Relaxed structures from a DFT study of interstitial Cu in WS2 (P63/mmc)

They can include metastable forms and reference structures, such as a clean host or a free molecule. Learned potentials proposed many of the starting structures, and made any amorphous part.

A periodic cell (CuS36W18, atomic moments summing to 0.8 μB), relaxed in r2SCAN+rVV10 with forces of up to 0.13 eV/Å left:
55
Lattice="9.5115 0 0 4.7557 8.2372 0 0 0 12.4942" pbc="T T T"
Cu 3.154 1.811 0.443
S 1.513 0.871 1.616
S 4.826 0.879 1.615
S 7.925 0.923 1.63
S 3.174 3.744 1.598
S 6.358 3.669 1.619
S 9.504 3.661 1.622
S 4.755 6.403 1.631
S 7.924 6.408 1.608
S 11.101 6.403 1.633
W 3.168 1.849 3.171
W 6.346 1.845 3.193
W 9.496 1.834 3.196
W 4.767 4.565 3.188
W 7.926 4.594 3.184
W 11.085 4.562 3.188
W 6.345 7.298 3.193
W 9.495 7.303 3.189
W 12.676 7.324 3.188
S 1.604 0.922 4.735
S 4.744 0.923 4.731
S 3.175 3.656 4.737
S 11.099 6.402 4.744
S 7.923 0.917 4.752
S 6.359 3.671 4.754
S 9.503 3.664 4.753
S 4.754 6.401 4.751
S 7.928 6.411 4.76
S 3.162 1.822 7.744
S 6.355 1.833 7.754
S 9.5 1.833 7.755
S 4.758 4.582 7.751
S 7.924 4.576 7.766
S 11.092 4.581 7.751
S 6.338 7.309 7.752
S 9.509 7.314 7.752
S 12.68 7.317 7.764
W 1.576 0.905 9.303
W 4.77 0.916 9.299
W 7.934 0.91 9.321
W 3.174 3.67 9.295
W 6.344 3.667 9.32
W 9.519 3.67 9.319
W 4.76 6.412 9.322
W 7.93 6.411 9.32
W 11.101 6.41 9.319
S 3.17 1.828 10.809
S 6.343 1.827 10.877
S 9.511 1.829 10.876
S 4.75 4.575 10.879
S 7.925 4.574 10.879
S 11.102 4.575 10.876
S 6.342 7.321 10.882
S 9.508 7.328 10.877
S 12.679 7.318 10.884
